First-principles data

According to r2SCAN+D3, perovskite KCoF3 (Pm-3m) has an E_f of -2.64 eV atom⁻¹. According to B3LYP, lanthanum copper oxysulfide (No. 129) has a lattice parameter a of 4.044 Å and a unit-cell edge length c of 8.770 Å. Measurements on it find a = 3.993, c = 8.553 Å (ZrCuSiAs type). At the LAK level, LaRu4Sb12 (Im-3) shows an elastic tensor component C33 of 182 GPa, an elastic tensor component C44 of 42.0 GPa and an elastic tensor component C66 of 42.0 GPa. According to revPBE+D3, Heusler SnTiPd2 (No. 225) has an E_f of -0.65 eV atom⁻¹. According to LAK, Lu (P63/mmc) has a magnetization M of 0.61 μB per atom. At the vdW-DF3-opt2 level, B2 IrAl (Pm-3m) shows a cell volume per atom of 13.5 Å³ per atom. According to DFT-PBEsol, rock-salt LaP (Fm-3m) has an E_f of -1.56 eV atom⁻¹. Experiment gives it a formation enthalpy of -1.57 eV/atom (NaCl type). According to r2SCAN with independent particles and G0W0's gap, at 589 nm, rock-salt CaS (Fm-3m) (on the r2SCAN structure) has a real part of the refractive index of 2.07 and a birefringence Δn of 0.000. According to r2SCAN0, La4Ni3O10 (Cmce) has a spin moment per Ni atom of 1.51 Bohr magnetons. At the an optimally tuned hybrid with spin-orbit coupling level, Hg3Tl2Se4 (No. 15) (r2SCAN+rVV10 optimized structure) shows a calculated direct gap E_g^dir of 1.94 eV. Experimentally, it has an optical gap of 1.57 eV (at an unstated temperature). According to revTPSS, dysprosium sesquioxide (No. 206) (remark: 4f levels left out) has a calculated E_g of 3.96 eV. As measured, it has a band gap of 5.0 eV. At the vdW-DF2 level, chalcopyrite zinc tin diarsenide shows a lattice parameter a of 6.123 Å and a unit-cell edge length c of 12.307 Å. When ZnSnAs2 (I-42d) is measured, a = 5.851, c = 11.703 Å (experimental value quoted from earlier work). At the DFT-HSE06 level, defect chalcopyrite mercury gallium sulfide (No. 82) shows an E_f of -0.66 eV atom⁻¹. According to PET-OMAD, harmonic, on a structure that the potential relaxed and DFT didn't, YVO4 (I41/amd) (remark: without LO-TO splitting) has a top zone-centre optical mode of 889 cm-1. Experimentally, YVO4 (I41/amd) has a highest zone-centre phonon of 891 cm⁻¹ (powder, FT-Raman). At the r2SCAN0 level, caesium thiocyanate (No. 62) shows a calculated direct gap E_g^dir of 6.53 eV. According to SCAN, Sn2K2S5 (No. 15) has a lattice parameter a of 11.095 Å, a b lattice parameter of 7.811 Å, a unit-cell edge length c of 11.641 Å and a lattice angle β of 108.25 degrees.